When 1T-TiSe2 [P-3m1] (+0.75% biaxial strain in the (0001) plane) is calculated with PBE+D2, the DOS near E_F (about ±0.2 eV) is 0.306 states/eV per atom and the average Fermi velocity is 4.021 10⁵ m/s.
When Mg3CdZn2Se6 [P3m1] is calculated with revPBE, the harmonic mean of the directional hole effective masses is 0.478 mₑ.
When Hg6Si2O7 [C2/m] (+1% uniaxial strain along [010]) is calculated with PBEsol, the cell length a is 11.78 Å, the length of lattice vector b is 7.694 Å, the unit cell dimension c is 5.998 Å, the volumetric mass density is 8.991 g/cc, the mean nearest-neighbor separation is 1.838 Å and the shortest Si nearest-neighbour distance is 1.624 Å. Experiment gives Hg6Si2O7 (C2/m) a = 11.755, b = 7.678, c = 5.991 Å (single crystal, single-crystal X-ray diffraction, on the paper's own axes). Experiment gives unstrained Hg6Si2O7 (edgarbaileyite, C2/m) a density of 9.4 g/cm³ (directly measured).
When ordered HgS0.5Se0.5 [R-3m] is calculated with r2SCAN (remark: doubtful: it includes the strain energy of another functional's geometry), the E_f is -0.12 eV atom⁻¹.